Sb8Te5S7 in No. 6 by r2SCAN+rVV10 -> formation energy from the elements -0.23 eV per atom
Mg3Zn2Se5 in I-4m2 by MACE-MPA-0 (machine-learned potential) -> mean atomic volume 25.7 Å3/atom
ScZrRuIr in No. 216 by GGA-PBEsol -> bulk modulus 191 GPa
cubic InN, 7.5 GPa by DFT-LDA -> mean atomic volume 14.6 Å3/atom [expt.: InN (P63mc) at ambient pressure: volume = 15.39 Å³/atom (diffraction)]
Cd2HgZnSe4 in No. 8, (001) biaxial strain, ε = -1.6% by B3PW91 -> calculated band gap 1.40 eV
BiSb3Te6 in No. 6 by r2SCAN+D3(BJ) -> mean atomic volume 33.4 Å3/atom
In2AsN in No. 123 by r²SCAN -> mean atomic volume 18.1 Å3/atom
2H-GaP, (10-10) biaxial strain, ε = +1.2% by PBEsol+D3(BJ) -> mean atomic volume 20.3 Å3/atom [expt.: unstrained GaP (F-43m): volume = 20.24 Å³/atom (diffraction)]
TiMoN in No. 31 by PET-OMAD-S (machine-learned potential) -> mean atomic volume 11.7 Å3/atom
Au2HgGeTeSSe2 in No. 1 by r²SCAN (remark: doubtful: it relaxed to a cell whose proportions differ from the given one's by over 8%) -> bulk modulus 22 GPa
AgCuIn2Te4 in No. 82 by PBEsol+D3 -> mean atomic volume 30.1 Å3/atom
NaH2N in No. 11 by TPSSh -> calculated minimum direct band gap 3.099 eV
Zr2NbMo3 in No. 166 by HSE -> mean density of states in a window of roughly ±0.2 eV centred on EF 0.494 states/eV per atom
LaTiBN in No. 129 by optPBE-vdW -> calculated band gap 0.00 eV
orthorhombic tridymite (SiO2) in No. 20, (001) biaxial strain, ε = -1% by GGA-PBEsol -> calculated band gap 5.60 eV [expt.: unstrained SiO2 (amorphous, fused silica): band gap = 9.0 eV (298 K)]
CsCuSe in Cmcm by GGA-PBEsol -> lowest optical phonon frequency at Γ (imaginary shown as negative) 19.21 cm-1, mean clamped-ion dielectric constant 3.921, static refractive index n(0) averaged over directions 1.980
NaAgAu2Se2 in No. 12 by r2SCAN+D3(BJ)-ATM -> calculated band gap 1.33 eV
Sn2Si in No. 156 by PET-MAD-S 1.6 (machine-learned potential) -> formation energy from the elements 0.15 eV per atom
hexagonal CdTe by GGA-PBEsol (remark: without LO-TO splitting) -> maximum zone-center phonon frequency (no LO-TO splitting) 144 cm-1 [expt.: CdTe (F-43m): highest zone-centre phonon = 141 cm⁻¹ (Raman scattering)]
AlVO4 in No. 216, (001) biaxial strain, ε = -2% by GGA-PBEsol -> strain energy 3.930 meV atom⁻¹, mean biaxial stress (tension positive) -1.431 GPa
Rb2AuBr in No. 160 by GGA-PBEsol -> mean atomic volume 40.3 Å3/atom
Hf2InC in No. 160 by RPA@r2SCAN -> formation energy from the elements -0.73 eV per atom
Rh5Pd in No. 123 by rSCAN -> mean density of states in a window of roughly ±0.2 eV centred on EF 1.427 states/eV per atom
CsRb2MgBr5 in Immm, -0.75% biaxial strain in the (100) plane by DFT-LDA -> calculated minimum direct band gap 3.645 eV